formula & space group & case & theory & remark & result & experiment \\
\hline
lithium strontium orthosilicate & P3$_1$21 & at 5 GPa & HSE06@PBE & - & calculated smallest valence-to-conduction band gap at the same k-point 6.949 eV & - \\
tin copper oxide (SnCuO$_2$) & - & two-dimensional structure, uniaxial ΔL/L$_0$ = +1.5% along the in-plane direction orthogonal to a shortest lattice vector & DFT (PBEsol) & - & strain energy 0.522 meV atom⁻¹; uniaxial stress (tension positive) 0.460 N/m & - \\
Zn6TeSe5 & R32 & - & MACE-MPA-0 (machine-learned potential) & without LO-TO splitting & ω$_{max}$(Γ) 174 cm-1 & - \\
nickel gallium selenide (NiGa$_2$Se$_4$) & I$\bar{4}$2m & +1% isotropic strain within the (001) plane & DFT (PBE) & - & mean density of states in a window of roughly ±0.2 eV centred on E$_F$ 0.604 states/eV per atom; spin polarization P close to the Fermi level -72.73 %; maximum atom-resolved spin moment 1.091 μB; strain energy 0.821 meV atom⁻¹; mean in-plane stress (negative in compression) 0.558 GPa & - \\
cubic perovskite strontium tin oxide & - & - & SevenNet-0 (machine-learned potential) & - & speed of sound (longitudinal, polycrystalline) 6.318 km/s; polycrystalline shear wave velocity 3.605 km/s; Debye characteristic temperature from elastic data 495.9 K & - \\
intermetallic NiZnAl$_2$ & P2$_1$/m & +2% isotropic strain within the (010) plane & DFT (PBE) & - & mean density of states in a window of roughly ±0.2 eV centred on E$_F$ 0.308 states/eV per atom; strain energy 5.918 meV atom⁻¹; mean in-plane stress (negative in compression) 3.662 GPa & - \\
HfZr$_2$S$_5$Se & P3m1 & - & PBE+D3(BJ) & without LO-TO splitting & ω$_{max}$(Γ) 343 cm-1 & - \\
intermetallic CoAu$_2$CdZn$_4$ & R$\bar{3}$m & - & DFT (PBEsol) & - & mean density of states in a window of roughly ±0.2 eV centred on E$_F$ 0.390 states/eV per atom; spin polarization P close to the Fermi level -16.73 %; maximum atom-resolved spin moment 0.835 μB & - \\
BBiO4 & I-4 & - & DFT (PBEsol) & - & density 5.708 g/cc; average nearest-neighbor distance 1.567 Å; unit cell dimension a 4.952 Å; length of lattice vector c 6.734 Å; mean distance d$_{avg}$ of the 4 nearest atoms from the Bi site 2.043 Å & - \\
galena (lead sulphide) & Fm$\bar{3}$m & - & rev-vdW-DF2 & - & V/N 26 A^3/atom & volume = 25.98 Å³/atom (200 K, diffraction) \\
tantalum molybdenum sulfide (TaMoS$_4$) & - & two-dimensional structure, biaxial in-plane strain ε = +1.6% & DFT (PBEsol) & - & average nearest-neighbor distance 2.425 Å; z$_{max}$ − z$_{min}$ of the atomic positions 3.082 Å; shortest S–neighbor distance in the first coordination shell 2.420 Å; longest S–X distance (X = first-shell neighbor) 2.465 Å & - \\
TaSnS4 & Cmmm & at 3 GPa & DFT (PBEsol) & - & unit cell dimension a 8.335 Å; unit-cell parameter b 8.231 Å; length of lattice vector c 3.676 Å; density 5.636 g/cc; average nearest-neighbor distance 2.431 Å; mean distance d$_{avg}$ of the 6 nearest atoms from the Ta site 2.424 Å & - \\
zincblende gallium(III) nitride & - & +1% isotropic strain within the (001) plane & GFN1-xTB (tight binding) & - & V/N 13 A^3/atom & unstrained GaN (P63mc): volume = 11.52 Å³/atom (diffraction) \\
gallium(III) antimonide & P4/nmm & - & r2SCAN meta-GGA & doubtful & mean density of states in a window of roughly ±0.2 eV centred on E$_F$ 0.465 states/eV per atom; average electron speed at the Fermi level 8.962 10⁵ m/s & - \\
rock-salt TlBr & Fm-3m & - & AM05 & - & V/N 36 A^3/atom & TlBr (Pm-3m): volume = 31.52 Å³/atom (diffraction) \\
ordered AlAs$_{0.25}$Sb$_{0.75}$ & I$\bar{4}$2m & - & PBE+D3(BJ) & - & calculated band gap 1.1 eV & - \\
HfZr2SiO8 & C2/m & - & vdW-DF-C09 & doubtful: it includes the strain energy of another functional's geometry & formation energy -3.4 eV atom⁻¹ & - \\
zincblende zinc(II) oxide & - & - & HSE06@PBE & - & calculated smallest valence-to-conduction band gap at the same k-point 2.540 eV & band gap = 3.27 eV (zinc blende) \\
Ge$_3$S$_4$Se$_2$ & - & two-dimensional structure, in the Sn$_3$S$_4$Se$_2$ lattice & DFT (PBEsol) & doubtful & electron affinity 5.9 eV & - \\
ordered CsBr$_{0.5}$I$_{0.5}$ & P4/mmm & - & HSE06 hybrid DFT & - & calculated band gap 5.1 eV & - \\
thallium monoselenide & Fm$\bar{3}$m & - & r2SCAN meta-GGA & - & V/N 27 A^3/atom & TlSe (I4/mcm): volume = 28.02 Å³/atom (diffraction) \\
trizinc diarsenide & P4$_2$/nmc & in the Zn$_3$P$_2$ lattice & DFT (PBE) & - & lowest ω$_{opt}$(Γ) (< 0 if imaginary) -46.41 cm-1 & - \\
w-boron nitride & P6$_3$mc & +2.4% (0001) biaxial strain, out-of-plane dimension fixed & GW (G₀W₀@PBE) & - & calculated smallest valence-to-conduction band gap at the same k-point 9.750 eV & BN (hexagonal (layered), P63/mmc): smallest direct gap = 6.42 eV (film, 300 K, photocurrent excitation spectroscopy) \\
wolfram & Im$\bar{3}$m & +1% isotropic strain within the (001) plane & DFT (PBE) & - & mean density of states in a window of roughly ±0.2 eV centred on E$_F$ 0.443 states/eV per atom; average electron speed at the Fermi level 7.926 10⁵ m/s; mean in-plane stress (negative in compression) 5.265 GPa & - \\